Calculated properties

LiBeP (P4/nmm, No. 129) | evGW0 from PBE | lowest direct quasiparticle bandgap at the evGW₀ level 2.58 eV
strontium metasilicate (Cm, No. 8) | evGW0 from PBE | lowest direct quasiparticle bandgap at the evGW₀ level 7.85 eV
cristobalite-type boron phosphate | evGW0 from r2SCAN | lowest direct quasiparticle bandgap at the evGW₀ level 11.91 eV
BaZn(CO$_{3}$)$_{2}$ (P6$_{3}$/m, No. 176) | evGW0 from PBE | lowest direct quasiparticle bandgap at the evGW₀ level 7.34 eV
MgC2 (C2/c) | evGW0 from PBE | lowest direct quasiparticle bandgap at the evGW₀ level 6.46 eV
K$_{2}$PdBrF$_{3}$ (Amm2, No. 38) | evGW0 from r2SCAN | lowest direct quasiparticle bandgap at the evGW₀ level 4.62 eV
Ca(HSO4)2·2H2O (P-1) | evGW0 from r2SCAN | lowest direct quasiparticle bandgap at the evGW₀ level 10.21 eV
M-yttrium niobate | evGW0 from PBE | lowest direct quasiparticle bandgap at the evGW₀ level 6.05 eV [experiment: band gap = 4.55 eV (monoclinic fergusonite, powder, UV-vis diffuse reflectance)]
calcium carbide (P3$_{1}$21, No. 152) | evGW0 from PBE | lowest direct quasiparticle bandgap at the evGW₀ level 5.08 eV
RbNaPdH$_{2}$ (P4/nmm, No. 129) | evGW0 from PBE | lowest direct quasiparticle bandgap at the evGW₀ level 1.90 eV
sodium oxide (Fm$\bar{3}$m, No. 225) | evGW0 from r2SCAN | lowest direct quasiparticle bandgap at the evGW₀ level 4.92 eV
Rb2TiSb2S6 (P-3) | evGW0 from PBE | lowest direct quasiparticle bandgap at the evGW₀ level 2.38 eV
Li2MgHfO4 (I-4m2) | evGW0 from PBE | lowest direct quasiparticle bandgap at the evGW₀ level 6.59 eV
chalcopyrite ZnSnP2 (I-42d) | evGW0 from r2SCAN | lowest direct quasiparticle bandgap at the evGW₀ level 1.80 eV [experiment: band gap = 1.66 eV (chalcopyrite, at Γ)]
Li$_{3}$YO$_{3}$ (Pm$\bar{3}$m, No. 221) | evGW0 from r2SCAN | lowest direct quasiparticle bandgap at the evGW₀ level 4.57 eV